Calculated properties

r²SCAN+U run on Mn2InWO6 (manganese indium tungsten oxide) (space group P1) finished: D_calc = 7.08 g cm⁻³, formation energy with respect to competing phases = 59 meV/atom
diffusion Monte Carlo on cohesion (with LDA's fixed nodes, against r²SCAN+rVV10) run on LiBeSbO4 (space group Pnma) finished: ΔE_coh (DMC − DFT) = -0.11 eV per atom
r²SCAN+rVV10 run on tantalum dioxide (space group Immm) finished: formation energy with respect to competing phases = 4 meV/atom
DFT-r2SCAN run on MgBe8C3N2 (space group P-3m1) finished: average volume per atom = 7.0 Å^3/atom
r²SCAN+U run on BiMnTeO6 (space group P2_1/c) finished: average volume per atom = 13.1 Å^3/atom
DFT-r2SCAN run on Cs4LiMgFe2(CN)12 (space group R-3m), (0001) surface finished: work function Φ = 5.43 eV
DFT-r2SCAN run on YCoGe (yttrium cobalt germanide) (space group Pnma) finished: G = 66 GPa, modulus of elasticity = 160 GPa
DFT-r2SCAN run on Mg-Mn-Ga compound Mg4Mn3Ga3 (space group P6_3/mmc) finished: net magnetization = 0.00 μB per atom
r²SCANh run on NaCaHf2Ta4O12 (space group Pmmm) finished: calculated bandgap energy = 0.88 eV
DFT-r2SCAN run on AgGa3As2Se2 (space group P-4m2) finished: D_calc = 5.44 g cm⁻³, formation energy with respect to competing phases = 16 meV/atom, cohesive energy of the solid = 3.25 eV per atom
DFT-r2SCAN run on cesium acetylide (space group P-62m), (11-21) face finished: surface energy σ = 0.24 J/m²
r²SCAN+U+rVV10 run on BiTiO3 (bismuth titanium oxide) (space group Pnma) finished: D_calc = 8.18 g cm⁻³, formation energy with respect to competing phases = 198 meV/atom
r²SCAN+rVV10 run on HfC2O5 (space group P-1) finished: net magnetization = 0.00 μB per atom
DFT-r2SCAN run on Co11Pt4Ge (cobalt platinum germanide) (space group I4/mmm) finished: net magnetization = 1.36 μB per atom
DFT-r2SCAN run on YZrO2N (space group Ibca) finished: D_calc = 5.37 g cm⁻³, formation energy with respect to competing phases = 79 meV/atom, cohesive energy of the solid = 7.14 eV per atom
evGW0 from r²SCAN run on arsenic telluride (space group P2_1/c) finished: minimum direct band gap (evGW0) = 1.41 eV; vs experiment: band gap 1.0 eV
DFT-r2SCAN run on ScSiO3 (space group P-31m) finished: average volume per atom = 13.0 Å^3/atom
DFT-r2SCAN run on vanadium nitride (space group I4/mmm) finished: bulk elastic modulus = 267 GPa; vs experiment: VN (Fm-3m): bulk modulus 267.7 GPa (film, from elastic constants measured by line-focus acoustic microscopy)
r²SCAN+D4 run on orthorhombic CoTe2 (space group Pnnm) finished: G = 47 GPa, modulus of elasticity = 118 GPa
DFT-HSE06 run on Tc2ZnSi3 (technetium zinc silicide) (space group C2) finished: calculated bandgap energy = 1.19 eV
r²SCAN+rVV10 run on FeGeTe3 (space group Pmn21) finished: net magnetization = 0.00 μB per atom
DFT-r2SCAN run on LiFe3Co3P4 (space group P-6m2) finished: maximum atomic magnetic moment μ_max = 2.17 μ_B, magnetisation μ_0M = 0.00 T, magnitude of the spin polarisation P at the Fermi energy = 0.00 %, FM stabilisation energy against the most favourable competing order = -86 meV per magnetic atom
DFT-r2SCAN run on BaHfTe2 (barium hafnium telluride) (space group Cmcm) (remark: the magnetic order is undecided) finished: maximum atomic magnetic moment μ_max = 0.14 μ_B, magnetisation μ_0M = 0.02 T, magnitude of the spin polarisation P at the Fermi energy = 43 %
r²SCAN+rVV10 run on LaBi3O6 (lanthanum bismuth oxide) (space group P1) finished: net magnetization = 0.00 μB per atom
DFT-r2SCAN run on Pr-Co-Al compound Pr2Co2Al (space group Immm) finished: G = 23 GPa, modulus of elasticity = 61 GPa
DFT-r2SCAN run on strontium fluoride (space group Amm2), (0 0 1) face finished: surface energy σ = 0.66 J/m²; vs experiment: SrF2 (fluorite, Fm-3m): surface energy 0.356 J/m² (controlled cleavage)
DFT-r2SCAN run on TaMoO (tantalum molybdenum oxide) (space group C2) finished: average volume per atom = 14.7 Å^3/atom
DFT-HSE06 run on LiI (space group Fm-3m) finished: calculated bandgap energy = 5.27 eV; vs experiment: band gap 5.9 eV
DFT-HSE06 run on Cs8VAs14O3F (space group P1) finished: calculated min. direct gap = 2.12 eV, calculated SOC-corrected band gap = 2.07 eV
DFT-r2SCAN run on Sc3N2 (scandium nitride) (space group P-3m1), non-spin-polarized finished: D_calc = 3.82 g cm⁻³, cohesive energy of the solid = 6.08 eV per atom, density of states at the Fermi level = 0.323 per eV per atom
DFT-r2SCAN run on B19 WIr (space group Pmma), (111) surface finished: surface energy σ = 3.22 J/m²
r²SCANh run on LiMgAlP2 (space group F-43m) finished: calculated min. direct gap = 2.20 eV, D_calc = 2.10 g cm⁻³, formation energy with respect to competing phases = 44 meV/atom